First-principles data

When hexagonal LaAuAs (P6$_3$/mmc) is calculated with optPBE-vdW, the E$_f$ is -0.97 eV atom⁻¹.
When Sb2Se (P4/nmm) is calculated with r2SCAN+rVV10, the E$_f$ is 0.13 eV atom⁻¹.
We ran TM on triclinic CaAg$_2$SiSe$_3$S (P1) (remark: doubtful: it relaxed to a cell whose proportions differ from the given one's by over 8%) and found that its E$_f$ is -0.72 eV atom⁻¹.
In experiments on FeCo2Ge (Fm-3m), the formation enthalpy is -46.39 kJ/mol, or -0.1202 eV/atom (powder, 298 K, high-temperature direct synthesis calorimetry). We ran RPA@PBEsol on full-Heusler FeCo$_2$Ge (remark: doubtful: it includes the strain energy of another functional's geometry) and found that its E$_f$ is -0.17 eV atom⁻¹.